At the DFT-r2SCAN level, ScRuCo2C (P4/mmm) (+1% biaxial strain in the (001) plane) shows a V/N of 12.0 Å^3/atom.
According to DFT-HSE06, cubic Cr₂Co (Fd3̄m) has a V/N of 11.0 Å^3/atom.
According to DFT-r2SCAN, TaVNi6 (Cmmm) has a longest V–X distance (X = first-shell neighbor) of 2.523 Å.
According to revTPSS, NiAs-type PtSn (P63/mmc) has a V/N of 19.9 Å^3/atom. When it is measured, the volume is 19.91 Å³/atom (diffraction).
At the r²SCAN50 level, Sn2PtS4Se2 (C2/m) (+1% biaxial strain in the (100) plane) shows a calculated bandgap of 3.05 eV.
According to DFT-PBEsol, MgHg3S2Te2 (R3m) (+2% biaxial strain in the (0001) plane, other dimensions held) (remark: without LO-TO splitting) has a highest phonon wavenumber at q = 0 (without LO–TO splitting) of 261 cm-1.
At the SevenNet-0 (machine-learned potential) level, rhombohedral Sc₂SnSb (R3̄m) (remark: doubtful: it relaxed to a cell whose proportions differ from the given one's by over 8%) shows a lowest optical phonon frequency at Γ (imaginary shown as negative) of 91.91 cm-1.
At the DFT-r2SCAN level, Cu2OSe (I-42d) shows a density of states within about 0.2 eV of the Fermi energy of 0.888 states/eV per atom.
According to DFT (LDA), Cs3RbAu2P2 (Pm) (+1.5% biaxial strain in the (001) plane) has a calculated bandgap of 0.72 eV.
At the r²SCAN+D3(BJ) level, rhombohedral AuAlS₂ (R3̄m) shows a lowest optical phonon frequency at Γ (imaginary shown as negative) of 90.67 cm-1, a mean phonon thermal conductivity κph at a temperature of 300 K of 20.23 W/(m·K), a lattice thermal conductivity κ⊥ (normal to c) at 300 K of 16.83 W/(m·K), a κL,c(300 K) of 27.04 W/(m·K) and an average lattice thermal conductivity of the isotopically pure crystal at 300 K of 20.32 W/(m·K).
At the B3PW91 level, monoclinic Al₄Ga₄P₃As₄Sb (Pm) (remark: doubtful: it includes the strain energy of another functional's geometry) shows an excess enthalpy over a mechanical mixture of Pm Ga₈P₃As₄Sb and Pm Al₈P₃As₄Sb of 2.082 meV/atom.
According to DFT-HSE06, rhombohedral CsRbHCl (R3m) has a lowest optical phonon frequency at Γ (imaginary shown as negative) of 47.36 cm-1.